Simulation summary

In experiments on ZrO2 (monoclinic, P21/c), the smallest direct gap is 5.3 eV (electron energy loss spectroscopy).
Q: What does hybrid DFT (HSE06) give for anatase-type ZrO₂?
A: The calculated Eg (direct) is 5.78 eV.

Q: What does DFT (r2SCAN) give for TiZn₂GeN₄ (space group No. 82)?
A: The calculated Eg (direct) is 3.18 eV.

Q: What does hybrid DFT (HSE06) give for WBa₂NaO₄N (space group No. 99)?
A: The calculated Eg (direct) is 2.94 eV.

Experiment gives Nb2Cd2O7 (Fd-3m) a density of 6.28 g/cm³ (cubic, 298 K).
Q: What does r²SCANh give for Nb₂Cd₂O₇ (space group No. 227)?
A: The calculated Eg (direct) is 3.85 eV and the crystal density is 6.24 g/cm³.